Sc2GaAlN4 (space group P4/mmm) was studied in DFT (r2SCAN), where its formation energy equals -1.4 eV per atom. Ba2ZnGa (space group P4/mmm) was studied in hybrid DFT (HSE06), where its lowest optical phonon at the zone centre (negative if imaginary) equals 12.45 cm⁻¹. Within DFT (r2SCAN), KGaPH (space group P3m1) is found to have a formation energy of -0.5 eV per atom. Within DFT (r2SCAN), Ta3Ru (space group P4/mmm) is found to have a volume of 17 Å³ per atom. Cs2Mg2SbBi (space group P4mm) was studied in hybrid DFT (HSE06), where its computed band gap equals 1.2 eV. CsRb3Tl2In2Te4 (space group Pm) was studied in hybrid DFT (HSE06), where its electron effective mass equals 0.41 electron masses. Within DFT (PBEsol), rhombohedral germanium(II) telluride is found to have a lattice constant a of 4.160 Å, a lattice constant c of 10.42 Å, a density of 6.388 g/cm³, a mean distance to the nearest neighbour of 2.836 Å and a mean distance from Te to its 6 nearest neighbours of 2.970 Å. Experiment gives it a = 4.156, c = 10.663 Å (rhombohedral) and a density of 6.2 g/cm³. InSbTeO6 (space group P312) was studied in DFT (r2SCAN), where its lowest optical phonon at the zone centre (negative if imaginary) equals 43.52 cm⁻¹.